Calculations on SnSiC2 (No. 115) (-3% biaxial strain in the (110) plane) with HSE06@PBE yield a calculated band gap of 1.63 eV.

With PBE, we obtain for AlIn2Ga3N6 (No. 8) (+0.5% uniaxial strain along [100]) a calculated band gap of 0.97 eV.

With PBEsol, we obtain for a sheet of InTe a calculated band gap of 1.67 eV.

Calculations on LiF (lithium fluoride) (No. 225) (+1% uniaxial strain along [001]) with GW (G₀W₀@PBE) yield a calculated band gap of 13.23 eV. In the lab, unstrained LiF (rock-salt, Fm-3m) shows a band gap of 14.0 eV (approximate).

Calculations on rhombohedral perovskite cesium triiodogermanate with rSCAN yield a calculated band gap of 0.46 eV. As measured, CsGeI3 (R3m) has a band gap of 1.6 eV.

Calculations on MgLaTl (No. 189) (+1.6% uniaxial strain along [11-20]) with PBEsol yield a calculated band gap of 0.00 eV.

Calculations on In2Ga2NAs3 (No. 6) (+1% biaxial strain in the (100) plane, other dimensions held) with HSE06 yield a calculated band gap of 0.17 eV.

Calculations on GeBi2Te4 (No. 166) with LDA (VWN) yield a calculated band gap of 0.48 eV. As measured, GeBi2Te4 (R-3m) has a band gap of 0.2 eV.

With PBE+D3(BJ), we obtain for VAsCl (No. 156) a calculated band gap of 0.00 eV.

Calculations on Cu5Cl4Br (I4/mmm) with PBEsol yield a calculated band gap of 0.29 eV.

With r2SCAN, we obtain for skutterudite cobalt triphosphide (+1.5% biaxial strain in the (111) plane) a calculated band gap of 0.00 eV. Experimentally, unstrained CoP3 (Im-3) has an optical gap of 0.45 eV (at an unstated temperature).

Calculations on AuHg3 (No. 223) with r2SCAN+SOC yield a calculated band gap of 0.00 eV.

Calculations on Al3P2As (No. 156) with GW (G₀W₀@PBE) yield a calculated band gap of 1.96 eV.

Calculations on Y2VAs2O2 (No. 187) (at 2.5 GPa) with PBE yield a calculated band gap of 0.00 eV.

With r2SCAN, we obtain for Sn3N4 (tritin tetranitride) (No. 159) (+1.2% uniaxial strain along [1-100]) a calculated band gap of 0.64 eV. In experiments on unstrained Sn3N4 (γ, spinel, Fd-3m), the band gap is 1.55 eV.

Calculations on HfV3O8 (Immm) (at 3 GPa) with optB88-vdW yield a calculated band gap of 0.00 eV.